DFT results

Calculations on C7 Nb1 Ta6 (R-3m, #166) with PET-MAD-S 1.6 (machine-learned potential) yield an elastic tensor component C44 of 203.0 GPa, a Voigt-Reuss-Hill Poisson ratio ν_VRH of 0.267, a polycrystalline longitudinal sound velocity of 5.667 km s⁻¹, a transverse elastic wave velocity in the polycrystal of 3.196 km s⁻¹ and a θD^el of 474.0 K.
In experiments on InN (P63mc), the Vickers hardness is 11.2 GPa and the Debye temperature is 660 K (wurtzite, calorimetric, calorimetry). In experiments on InN (P63mc), the C44 is 55 GPa (film, grazing-incidence inelastic x-ray scattering). Calculations on hexagonal indium nitride with GGA-PBE (remark: doubtful) yield an elastic tensor component C44 of 46.29 GPa, a Voigt-Reuss-Hill Poisson ratio ν_VRH of 0.313, an empirical Vickers hardness estimate of 7.889 GPa, a polycrystalline longitudinal sound velocity of 5.357 km s⁻¹, a transverse elastic wave velocity in the polycrystal of 2.794 km s⁻¹ and a θD^el of 369.5 K.